Calculated properties

AM05 gives Ni substituting for Cu in Ti2CoCu (Fm-3m) (1 in 8) (remark: doubtful: it includes the strain energy of another functional's geometry) an energy of substitution of -0.7 eV.
DFT-r2SCAN predicts that NaBeP (sodium beryllium phosphide) (P-6m2) has an effective mass of electrons of 0.40 m_e.
r2SCAN-L predicts that Sn substituting for Ga in Y2Zn4GaAl3 (P-4m2) (1 in 4) has a near-Fermi-level density of states (DOS, window half-width ≈ 0.4 eV) of 0.234 states/eV per atom.
DFT-HSE06 predicts that a thin (001)-oriented layer of intermetallic TaPd2 (thickness ≈ 12 Å) (remark: doubtful) has a near-Fermi-level density of states (DOS, window half-width ≈ 0.2 eV) of 0.434 states/eV per atom.
r2SCAN+rVV10 predicts that the (100) face of CrB-type YGe (Cmcm) (4.2 Å thick) has a calculated band-gap energy of 0.0 eV. In experiments on bulk YGe (Cmcm), the band gap is 0 eV (metallic, no gap).
DFT-HSE06 predicts that a thin (11-20)-oriented layer of intermetallic Au2InSn (about 8 Å thick, orientation given in the ordered crystal's axes, with bismuth in place of the outermost indium) has an E_vac − EF of 4.1 eV.
mBEEF predicts that a neutral I vacancy in AuI (C2/m) (32-atom cell, I-rich) (remark: doubtful: it includes the strain energy of another functional's geometry) has an E_form of 1.8 eV.
HSE12 predicts that substitutional Zr on the Ta site (Zr_Ta) (next to 7 Mo and 7 Ta) in intermetallic Ta3Mo2 (R-3m) (substitution level 1/21) has a near-Fermi-level density of states (DOS, window half-width ≈ 0.4 eV) of 0.606 states/eV per atom.
SG4 gives LaRu2GeP (I4mm) (remark: doubtful: it includes the strain energy of another functional's geometry) an E_form of -0.9 eV/atom.
r2SCAN+rVV10 gives the (001) face of intermetallic ZrPd2Cu (Pmmn) (9.7 Å thick) a surface energy of 2.2 J/m^2.
WC gives the (010) face of PbSnS2 (lead tin sulfide) (Pmmn) (8.8 Å thick) an EA of 3.7 eV.
SevenNet-0 (machine-learned potential) predicts that intermetallic Sc4Ru3Co (I4/mmm) has a lowest zone-center optical phonon frequency (negative if imaginary) of 82.01 cm⁻¹.
mBEEF gives KRbAl2As2O (P-1) (remark: doubtful) a hole eff. mass (directional harmonic avg.) of 0.510 m_e.
DFT-r2SCAN predicts that neutral vanadium on the Ga site in V5Ga2C3 (vanadium gallium carbide) (R-3m) (periodic cell with 40 atoms) has an average outward relaxation of the first-neighbor shell around the defect of 0.001 Å and a max. displacement of host atoms of 0.027 Å.
DFT-PBEsol predicts that δ′-NbN (P63/mmc) has an average volume per atom of 10 Å³/atom. Experimentally, it has a volume of 10.55 Å³/atom (diffraction).
DFT-r2SCAN gives Co substituting for Cu (site 2 of 4) in MnCu6Ga (Amm2) (1 in 24) an energy of substitution of 0.3 eV.
HISS gives the (11-20) face of intermetallic RuCo3 (P-6m2) (7.7 Å thick) a near-Fermi-level density of states (DOS, window half-width ≈ 0.2 eV) of 0.261 states/eV per atom, a spin polarisation in the vicinity of the Fermi level of -10.45 % and a maximum spin magnetic moment on a single atom of 2.185 μ_B.
HSEsol predicts that a two-dimensional structure of Sn2HfSiO6 (R3) (2 monolayers) (remark: doubtful) has an E_vac − E_VBM of 5.4 eV.
DFT-PBEsol predicts that a neutral Na vacancy in NaMnO4 (P21/c) (24-atom cell, from the pure elements) has an E_form of 5.4 eV.
PBEsol+DMFT predicts that Sc5Ti3N8 (R-3m) has a largest paramagnetic-state d-shell local moment at long times of 0.064 μ_B and a largest unscreened (instantaneous) d-shell local moment of 1.368 μ_B.
DFT (LDA) predicts that substitutional In on the Ca site (In_Ca) (site 1 of 3) in Ca5MgS6 (calcium magnesium sulfide) (C2/m) (20% In doping) has a calculated max. energy gap near EF of 1.291 eV and a calculated energy separation between the highest filled and lowest empty states of 0.000 eV.
r2SCAN+D3(BJ)-ATM gives the (101) face of intermetallic Mg3Au2In (P4/mmm) (9.4 Å thick) an E_vac − EF of 3.9 eV.
PET-MAD-S 1.6 (machine-learned potential) gives a neutral vacancy on the Ti sublattice (V_Ti) in intermetallic Ti3In (Pm-3n) (indium-rich, 32 atoms/cell) an E_form of 1.7 eV.
DFT-r2SCAN predicts that the (11-20) face of Ga3B2NP4 (R3m) (6.9 Å thick) has an E_vac − E_VBM of 5.5 eV.
PET-MAD-S 1.6+D3(BJ) (machine-learned potential) predicts that the (110) face of SrHN (I4mm) (10.6 Å thick) has a surface energy of 0.3 J/m^2.
r2SCAN+D3(BJ)-ATM predicts that the (110) face of intermetallic Hf3Pd5 (P4/mmm) (9.6 Å thick) has a near-Fermi-level density of states (DOS, window half-width ≈ 0.2 eV) of 0.589 states/eV per atom.
DFT-r2SCAN gives the (110) surface of MgY3Pd2CuAl2 (Amm2) (3.8 Å film) an E_vac − EF of 2.8 eV.
rSCAN predicts that substitutional Hf on the Zr site (Hf_Zr) in ZrTiVN3 (zirconium titanium vanadium nitride) (P3m1) (substitution level 1/4) (remark: doubtful: it includes the strain energy of another functional's geometry) has an energy of substitution of -0.2 eV.
DFT-HSE06 predicts that the (010) face of In2ZrF6 (indium zirconium fluoride) (C2/m) (7.7 Å thick) has a calculated band-gap energy of 4.2 eV.
DFT-r2SCAN gives substitutional Mn on the Si site (Mn_Si) in HfPtSi (hafnium platinum silicide) (Pnma) (substitution level 1/8) an energy of substitution of 2.1 eV.
vdW-DF2 gives the (10-10) face of intermetallic Mg3RuPd2Sn3 (P-62m) (6.6 Å thick) a calculated band-gap energy of 0.0 eV.
DFT-HSE06 gives a sheet of CdMn2Br6 (P-31m) (1 layer) an EA of 3.2 eV.